| Crystal | Space group | Theory | Mean linear thermal expansivity at 300 K calculated with the PBEsol functional [×10⁻⁶ K⁻¹] | Average α_L (PBEsol, 300–1000 K) [×10⁻⁶ K⁻¹] | Mode-averaged Grüneisen parameter at 300 K calculated with the PBEsol functional | lab value |
|---|---|---|---|---|---|---|
| Hf₃NZr₃ | R3, No. 146 | PBEsol, quasi-harmonic to first order | 6.5 | 7.1 | 1.20 | - |
| Zr2CS MAX phase | P63/mmc | PBEsol, quasi-harmonic to first order | 6.3 | 7.3 | 1.48 | linear thermal expansion coefficient = 8.8 10⁻⁶/K (polycrystal, 298 to 2273 K) |